Simulation summary

crystal & symmetry & system & functional & remark & average volume per atom [Å3/atom] & experiment \\
\hline
Ti$_{6}$PtAl$_{2}$ & P-62m, no. 189 & - & r²SCAN & - & 17 & - \\
K$_{2}$NaIrH$_{6}$ & Fm-3m, no. 225 & +0.8% biaxial strain in the (110) plane & PET-MAD-S 1.6 (machine-learned potential) & - & 13 & - \\
Ru3PtCu2Al6 & I4mm & - & HISS & - & 13 & - \\
SO2 & Pmc21 & - & rVV10 & doubtful: two programs disagree under rVV10 & 14 & SO2 (Aea2): volume 18.45 Å³/atom (143 K, diffraction) \\
BiTe3 & P4/mmm & - & PBEsol & - & 32 & - \\
In2Ga3BN6 & Pmm2 & - & optB88-vdW & - & 12 & - \\
CsCaLaCl6 & P312 & - & PBEsol & - & 37 & - \\
Mg$_{2}$TeO$_{5}$ & Cmcm, no. 63 & - & r²SCAN & - & 12 & - \\
Ga2GeS & R-3m & - & HSE06 & - & 18 & - \\
LiAuAs$_{2}$ & C2/m, no. 12 & - & r²SCAN & - & 21 & - \\
Hg$_{2}$MgSeTe$_{2}$ & Imm2, no. 44 & at 3 GPa & r²SCANh+SOC & - & 30 & - \\
Sc$_{2}$RuPt & P4/mmm, no. 123 & +2% biaxial strain in the (100) plane & SOGGA & - & 17 & - \\
Bi$_{2}$Se$_{3}$ & P2$_{1}$/m, no. 11 & - & PBEsol & - & 30 & Bi2Se3 (R-3m): volume 28.38 Å³/atom (diffraction) \\
SrHfV$_{2}$O$_{8}$ & C2/m, no. 12 & +1.5% uniaxial strain along [001] & r²SCAN & - & 15 & - \\
TiTa2C2 & Immm & - & r²SCAN+rVV10 & - & 13 & - \\
Hg2Zn4TeSSe4 & C2 & - & HISS & - & 25 & - \\